monoclinic CaSc₂Cu₉ in C2/m, no. 12, neutral Cu-on-Sc antisite defect, 36-atom supercell | DFT-LDA (remark: doubtful: the k-mesh, or the interpolation on it, may be too coarse) | density of states N(E) averaged over approximately E_F ± 0.4 eV: 0.568 states/eV per atom
orthorhombic CaPbO₃ in Pnma, no. 62, (100) facet, film thickness 5.9 Å | HISS | calculated smallest direct gap: 2.841 eV
rhombohedral IrCo₂Pt in R3̄m, no. 166, (112̄0) facet, film thickness 5.3 Å | HSE (remark: doubtful: it includes the strain energy of another functional's geometry) | surface energy γ: 2.13 J/m²
cubic Ca₂RuH₆ in Fm3̄m, no. 225 | r²SCAN | enthalpy of formation: -0.71 eV/atom
monoclinic Ga₅Al₃P₆As₂ in Cm, no. 8 | HSE | calculated maximum bandgap in the neighbourhood of the Fermi energy: 2.178 eV | calculated ε(lowest unoccupied) − ε(highest occupied): 2.178 eV
rhombohedral Sc₃InO in R3̄m, no. 166, S-for-O substitution, sublattice concentration 1/7 | GGA-PBEsol | density of states N(E) averaged over approximately E_F ± 0.4 eV: 0.691 states/eV per atom
cubic Mg₃HgSe₄ in P4̄3m, no. 215 | r²SCAN | calculated energy band gap: 1.82 eV
La4Si3 in I-43d, neutral N interstitial, 28-atom cell, La-rich | PET-MAD-S 1.6 (machine-learned potential) | formation energy: -1.35 eV
weberite-type Ag₂CoAlF₇, Cl-for-F substitution (next to 2 Co), sublattice concentration 1/28 | GGA-PBEsol (remark: doubtful: two programs disagree under PBEsol) | calculated maximum bandgap in the neighbourhood of the Fermi energy: 0.391 eV | calculated ε(lowest unoccupied) − ε(highest occupied): 0.119 eV
tetragonal BaGa in I4/mmm, no. 139 | r²SCAN | cell length a: 7.469 Å | lattice constant c: 9.215 Å | density ρ: 5.351 g/cm³ | ⟨d_NN⟩: 3.054 Å | minimum nearest-neighbour distance: 2.637 Å
monoclinic La₂Zn₅Sn in P2₁/m, no. 11, Y-for-La substitution (15-fold site), sublattice concentration 1/8 | GGA-PBEsol | substitution energy E_sub: -0.04 eV
orthorhombic In₃Ga₂Sb₅ in F222, no. 22, As-for-Sb substitution (site 3 of 3), sublattice concentration 1/15 | r²SCAN | substitution energy E_sub: -0.28 eV
NaAlAsO4F in C2/c | HSE | cell length a: 6.611 Å | cell length b: 8.519 Å | lattice constant c: 7.057 Å | density ρ: 3.857 g/cm³ | ⟨d_NN⟩: 1.798 Å | ∠(a, c) of the conventional cell: 115.7 degrees; vs experiment: density = 3.915 g/cm³ (durangite, monoclinic, calculated from X-ray cell)
Zn3SeTe2 in Cc, (010) surface, 12.6 Å film | HISS+SOC (remark: doubtful: it includes the strain energy of another functional's geometry) | surface energy γ: 0.35 J/m²
hexagonal WMoS₄ in P6̄m2, no. 187, neutral H interstitial, 24-atom supercell, referenced to the pure elements | LAK (remark: doubtful: it includes the strain energy of another functional's geometry) | formation energy: 1.90 eV
2H-NbS₂, Ge-for-S substitution, sublattice concentration 1/16 | BEEF-vdW | density of states N(E) averaged over approximately E_F ± 0.4 eV: 0.580 states/eV per atom
trigonal Pt₂AuTe₃ in P3̄m1, no. 164, (0001) facet, film thickness 10.2 Å | GGA-PBEsol | density of states N(E) averaged over approximately E_F ± 0.2 eV: 0.292 states/eV per atom
trigonal Ba₃Zr₂TaO₉ in P3̄m1, no. 164, F-for-O substitution (next to 2 Zr), sublattice concentration 1/18 | GGA-PBEsol | substitution energy E_sub: 0.90 eV
CsSnS₃, (110)-oriented film, thickness: approx. 7 Å | HSE | electron affinity χ: 2.66 eV
antifluorite Rb₂O, (110) facet, film thickness 4.7 Å | PET-OMat-S (machine-learned potential) | surface energy γ: 0.16 J/m²
rhombohedral IrNiSi₄ in R3̄m, no. 166, Zn-for-Si substitution (4-fold site), sublattice concentration 1/16 | r2SCAN+SOC | density of states N(E) averaged over approximately E_F ± 0.4 eV: 0.247 states/eV per atom
rhombohedral MoSSe in R3m, no. 160, atomically thin sheet, 4 monolayers | MS1 (remark: doubtful) | electron affinity χ: 3.65 eV
cubic Ba₂ZrTiO₆ in Fm3̄m, no. 225 | HSE | calculated maximum bandgap in the neighbourhood of the Fermi energy: 3.883 eV | calculated ε(lowest unoccupied) − ε(highest occupied): 3.883 eV; vs experiment: Ba2ZrTiO6 (alloy, Pm-3m): band gap = 3.3 eV (diffuse reflectance)
AgIBr2 in C2/m, (100) surface, 14.7 Å film | sX-LDA | calculated energy band gap: 1.19 eV